Y2ZnGa [Fm-3m]
functional: r2SCAN
plasma frequency: 3.52 eV
root mean square (RMS) electron velocity on the Fermi surface: 4.10 ×10⁵ m/s
figure of merit ρ0λ: 17.5 ×10⁻¹⁶ Ω m²

Pd₃TiSe₄ [P-43m]
functional: r2SCAN+rVV10
elastic shear modulus: 7.9 GPa
elastic modulus (E): 21.9 GPa
Poisson's ratio: 0.39
ρ: 5.97 g/cm3
bulk modulus under hydrostatic loading: 33.3 GPa
elastic anisotropy (universal index): 2.3

EuBS3O12 [C2/c]
functional: r2SCAN
μ_0M_s: 0.32 T

Zn₂VO(PO₄)₂ [I4cm]
functional: HSE06
largest sphere-integrated V moment magnitude: 0.71 μ_B
largest sphere-integrated O moment magnitude: 0.12 μ_B
lab value: ordered moment 0.66 μB (for V, 1.5 K, neutron powder diffraction)

La₄PtGa₁₂ [Im-3m]
functional: r2SCAN
lightness in the CIE L*a*b* color space: 86
a* coordinate in CIELAB color space: -3
CIELAB yellow-blue coordinate b*: 3
metric chroma C*ab: 4

ScRhPdGa [I-4m2]
functional: r2SCAN
EFG Vzz (Sc): -0.69 ×10²¹ V/m²
EFG asymmetry (Sc): 0.00
magnitude of the Sc quadrupole coupling constant: 3.67 MHz
Sc NQR frequency ν_NQR (highest line): 0.786 MHz
EFG Vzz (Rh): 2.38 ×10²¹ V/m²
EFG asymmetry (Rh): 0.00

TiPt₂Cu₂ [C2/m]
functional: r2SCAN
average partial charge on titanium by Bader partitioning: 1.60 e
average partial charge on platinum by Bader partitioning: -0.87 e
average partial charge on copper by Bader partitioning: 0.06 e

Ti2Cu3Si [P63/mmc]
functional: r2SCAN
logarithmic volume derivative of the magnetic moment: 0.51
bulk modulus under hydrostatic loading: 160 GPa

VFeCo₂ [P4/mmm]
functional: r2SCAN
EFG Vzz (V): 0.81 ×10²¹ V/m²
EFG asymmetry (V): 0.00
magnitude of the V quadrupole coupling constant: 1.02 MHz
V NQR frequency ν_NQR (highest line): 0.218 MHz
EFG Vzz (Fe): -0.10 ×10²¹ V/m²
EFG asymmetry (Fe): 0.00

Sr₃LaTa₃O₁₂ [R3m]
functional: r2SCAN+SOC
band gap Eg including spin-orbit coupling (r2SCAN): 3.71 eV

CaCo₂Si [R-3m]
functional: r2SCAN
μ_0M_s: 0.50 T
P(EF): 29 %

NbPt₈Zn₂ [C2/m]
functional: r2SCAN
unscreened Drude plasma energy: 3.08 eV
minimum unscreened plasma energy over polarizations: 2.76 eV
solar absorptivity of the opaque material: 37 %
daylight transmittance of a 10 nm film: 13 %
width of the photon-energy range with hyperbolic dispersion: 0.00 eV
average imaginary part of the interband relative permittivity (800–2500 nm): 52